Formula  Symmetry  System  Functional  Remark  Result  lab value
ZrI2  -  neutral I vacancy (VI) (site 2 of 2) in a sheet, 36-atom cell, I-rich  r²SCAN  doubtful: it includes the strain energy of another functional's geometry  formation enthalpy 3.0 eV  -
CoPuC2  Amm2  -  PBEsol  -  lattice parameter a 3.558 angstrom; b lattice parameter 4.488 angstrom; unit-cell edge length c 5.867 angstrom; mass density 11.59 g/cm³; mean NN distance 1.832 angstrom; shortest interatomic contact 1.403 angstrom  -
Pd5V4  -  (001) thin film, about 7 Å thick, with Ni for the outermost Pd  r²SCAN  doubtful: the cells may be in different spin or electronic states, so their differences needn't come from the stated change  vacuum work function 4.3 eV  -
CuAgS  Pnma  -  BLYP+D3  -  computed electronic band gap 0.6 eV  CuAgS (room-temperature orthorhombic (beta), Cmc21): band gap 1.25 eV (powder, 300 K, diffuse reflectance)
ScSi2NbO8  I-4  neutral Nb vacancy (VNb), 48-atom cell  HSE06  -  computed gap between the highest occupied and lowest unoccupied levels 0.000 eV; total magnetization of the cell 5 Bohr magnetons; maximum local spin moment 0.841 Bohr magnetons  -
(11-20) ordered BeHg0.5Zn0.5Te2 surface  P3m1  6.3 Å film  r²SCAN  -  γ_surf 0.2 J m⁻²  -
Sc3P  Pnma  neutral P vacancy (VP), 32-atom cell  r²SCAN  -  density of electronic states g(E) within roughly 0.4 eV on either side of the Fermi level 0.987 states/eV per atom  -
(101) ZnIr3Fe2 surface  P4/mmm  5.2 Å film  PBEsol  -  mean NN distance 2.478 angstrom; separation of the film's two opposite outermost atomic planes 4.466 angstrom; shortest interatomic contact 2.291 angstrom  -